Q: What does HSE06+D3 give for cubic BAs (space group F-43m)?
A: The energy of formation is -0.14 eV per atom.

Task: estimate the r2SCAN+D3 result for Mn7SiO12 (space group I41/acd) (remark: D3 may have made this false).
Answer: net moment 1.45 μB per atom

Q: What does r2SCANh give for alpha-zinc molybdate (remark: of the electrons alone, at long wavelengths)?
A: The refractive index is 1.84 and the birefringence is 0.0561.

Task: estimate the PBE+D3 result for ordered scheelite-type bismuth iron molybdate (remark: D3 may have made this false).
Answer: energy of formation -1.67 eV per atom

Task: estimate the optB88-vdW result for LaNi12B6 (space group Cmc21).
Answer: net moment 0.00 μB per atom

Task: estimate the AM05 result for rutile MnF2 (space group P42/mnm).
Answer: elastic constant C33 154 GPa, elastic constant C44 26.2 GPa and elastic constant C66 63.9 GPa
Experiment gives it a C33 of 169.1 GPa (single crystal, 200 K, ultrasonic velocity), a C44 of 30 GPa (rutile, single crystal, ultrasonic light diffraction) and a C66 of 74.42 GPa (single crystal, 200 K, ultrasonic velocity).

Task: estimate the PBE result for calciotantite (CaTa4O11) (remark: of the electrons alone, at long wavelengths).
Answer: refractive index 2.27 and birefringence 0.0613

Task: estimate the r2SCAN result for YCd4O(BO3)3 (space group Cm).
Answer: energy of formation -2.25 eV per atom

Task: estimate the BEEF-vdW result for zinc telluride (ZnTe).
Answer: lattice constant a 6.231 Å
In the lab, it shows a = 6.09 Å (zincblende, 300 K).

Task: estimate the r2SCAN0 result for lithium gallate (LiGaO2) (space group Pna21).
Answer: volume 10.5 Å³ per atom
In the lab, LiGaO2 (Pna21) shows a volume of 10.75 Å³/atom (diffraction).

Q: What does HSEsol give for polydymite (trinickel tetrasulfide)?
A: The net moment is 0.00 μB per atom.

Q: What does DD-RSH-CAM with spin-orbit coupling give for TlInP2Se6 (space group P-1) (on the r2SCAN+rVV10 structure)?
A: The calculated least direct gap is 2.61 eV.

Task: estimate the PBEsol result for Ti2GeC MAX phase.
Answer: volume 13.0 Å³ per atom

Task: estimate the BEEF-vdW result for alpha-manganese molybdate (space group C2/m).
Answer: energy of formation -1.94 eV per atom
In experiments on it, the formation enthalpy is -284.8 kcal/mol, or -2.058 eV/atom (298 K, solution calorimetry).

Task: estimate the r2SCAN0 result for L12 TmPt3 (remark: 4f moments left out).
Answer: net moment 0.00 μB per atom

Q: What does r2SCANh give for rutile cobalt(II) fluoride?
A: The volume is 11.5 Å³ per atom.
Measurements on CoF2 (P42/mnm) find a volume of 11.68 Å³/atom (diffraction).

Q: What does r2SCAN+D4 give for YCo3B2 (space group P6/mmm)?
A: The spin moment of Co is 0.61 μB.

Task: estimate the r2SCAN+rVV10 result for rock salt silver fluoride (remark: without LO-TO splitting).
Answer: top optical phonon 206 cm⁻¹
When it is measured, the zone-centre TO phonon is 5.1 THz (NaCl structure).

Task: estimate the PET-MAD (a learned potential that was trained on r2SCAN), at its own relaxed structure and not DFT's result for Mn5Si3-type Zr5Si3 (space group P63/mcm).
Answer: volume 19.4 Å³ per atom
Experiment gives it a volume of 18.71 Å³/atom (diffraction).

Q: What does G0W0 from r2SCAN give for wolframite nickel tungstate (on the r2SCAN+U structure)?
A: The calculated band gap is 3.48 eV.
Experimentally, NiWO4 (P2/c) has an optical gap of 3.0 eV (from a Tauc plot that assumes an indirect gap, at room temperature, by optical absorption, on a platelet of compacted powder).

Task: estimate the B3LYP result for wittichenite BiCu3S3 (on the r2SCAN structure).
Answer: calculated least direct gap 2.27 eV
In the lab, BiCu3S3 (P212121) shows a smallest direct gap of 1.18 eV (film, 80 K, optical absorption onset).

Q: What does RPBE give for YIG (YIG)?
A: The spin moment of Fe is 3.63 μB.
Experimentally, it has an ordered moment of 3.75 μB (garnet, for Fe, octahedral (a) site, polarized neutron diffraction).

Q: What does B3LYP give for Ba2CuTeO6 (space group C2/m) (on the r2SCAN structure)?
A: The calculated band gap is 3.44 eV.

Task: estimate the PBEsol result for ytterbium arsenide (YbAs) (space group Fm-3m).
Answer: bulk modulus 65 GPa
Measurements on YbAs (Fm-3m) find a bulk modulus of 85 GPa (295 K, synchrotron powder X-ray diffraction under pressure).

Task: estimate the rev-vdW-DF2 result for calcite-type vanadium borate (space group R-3c).
Answer: spin moment of V 1.58 μB

Q: What does BLYP give for NaI (space group Fm-3m)?
A: The TO phonon at Γ is 82.4 cm⁻¹.
In experiments on NaI (Fm-3m), the zone-centre TO phonon is 117 cm⁻¹ (infrared reflectivity oscillator fit).

Task: estimate the r2SCAN+D3 result for monoclinic TaNi3.
Answer: volume 11.8 Å³ per atom
Experimentally, TaNi3 (Pmmn) has a volume of 12.34 Å³/atom (diffraction).

Task: estimate the HSE06 with spin-orbit coupling result for PbBiO2Cl (space group Cmcm) (on the r2SCAN structure).
Answer: calculated band gap 2.90 eV
In the lab, it shows an optical gap of 2.45 eV (at an unstated temperature, by diffuse reflectance, on a powder).

Task: estimate the r2SCANh result for ferroelectric lithium niobate (space group R3c).
Answer: electronic permittivity 4.63
In experiments on it, the electronic permittivity is 4.5 (single crystal, at 1060 nm, square of refractive index at 1.06 um).

Task: estimate the BEEF-vdW result for Pt2B (space group P63/mmc).
Answer: lattice constant a 2.959 Å and lattice constant c 10.466 Å

Task: estimate the vdW-DF3-opt2 result for CeIn3 (space group Pm-3m).
Answer: volume 25.4 Å³ per atom
Measurements on CeIn3 (Pm-3m) find a volume of 25.80 Å³/atom (diffraction).

Task: estimate the optB86b-vdW result for monoclinic zirconia.
Answer: bulk modulus 163 GPa
Experiment gives it a bulk modulus of 210 GPa (ZrO2 type, 7-coordinated).